Computed values

Na2BeB2O5 in P2_1, monoclinic by DFT-r2SCAN → volume per atom 9.4 A^3/atom; vs lab value: Na2BeB2O5 (C2/c): volume = 10.51 Å³/atom (293 K, diffraction)
V5Mn4C2 in I4/mmm, tetragonal by DFT-r2SCAN → shear modulus μ 110 GPa, Young modulus 260 GPa